{"compound": "MgB7", "space_group": "C2/m", "system": "Sb substituting for Mg (12-fold site), 1 in 8", "expt.": "undoped MgB7 (Imma): band gap 1.9 eV (single crystal, UV-vis spectroscopy)", "method": "r2SCAN+rVV10", "remark": "doubtful", "calculated largest eigenvalue gap in the neighborhood of the Fermi level [eV]": 0.570}
{"compound": "NbHg2F6", "space_group": "P-31m, no. 162", "system": "(10-10) face, 17.3 Å film", "method": "DFT-HSE06", "density of states N(E) averaged over approximately EF ± 0.2 eV [states/eV per atom]": 0.084}